Simulation summary

Q: What does HSE06 hybrid DFT give for Pb3Zn4Se7 [Cm, No. 8]?
A: The mean atomic volume is 29 Å³/atom.

Q: What does r2SCAN meta-GGA give for ZrSnSe2S2 [P-4, No. 81] (+2.4% biaxial strain in the (110) plane)?
A: The mean atomic volume is 32 Å³/atom.

Task: estimate the r2SCAN+SOC result for ordered Mg0.5Zn0.5LaIn [Cmme, No. 67].
Answer: mean atomic volume 28 Å³/atom

Task: estimate the r2SCAN+D3(BJ) result for C10H10Cl4N2Pt [C2/m, No. 12] (at 3 GPa).
Answer: mean atomic volume 10 Å³/atom
When C10H10Cl4N2Pt (C2/m) at ambient pressure is measured, the volume is 11.74 Å³/atom (173 K, diffraction).

Task: estimate the r2SCAN meta-GGA result for KTlAu2I4 [I222].
Answer: mean atomic volume 39 Å³/atom

Task: estimate the r2SCAN meta-GGA result for YPd2Al [P63/mmc] (-1% biaxial strain in the (0001) plane).
Answer: mean atomic volume 19 Å³/atom

Task: estimate the PET-MAD-S 1.6 (machine-learned potential) result for Ti3NiS6 [R-3, No. 148].
Answer: mean atomic volume 17 Å³/atom
When it is measured, the volume is 16.95 Å³/atom (diffraction).

Task: estimate the rVV10 result for C28H12F4N4O2S2 [P-1, No. 2] (at 1 GPa).
Answer: mean atomic volume 10 Å³/atom
When C28H12F4N4O2S2 (P-1) at ambient pressure is measured, the volume is 11.58 Å³/atom (298 K, diffraction).

Task: estimate the SevenNet-l3i5 (machine-learned potential) result for Zr4Pd5In [P4/mmm, No. 123].
Answer: mean atomic volume 19 Å³/atom

Q: What does DFT (PBEsol) give for PuF3 [P63/mmc] (+0.8% uniaxial strain along [11-20])?
A: The mean atomic volume is 13 Å³/atom.

Task: estimate the SevenNet-l3i5 (machine-learned potential) result for CdAuGa [Pnma, No. 62].
Answer: mean atomic volume 20 Å³/atom

Q: What does r2SCAN meta-GGA give for Ba2ScFeO6 [P4/mmm, No. 123] (P4/mmm order with 67% unlike pairs)?
A: The mean atomic volume is 13 Å³/atom.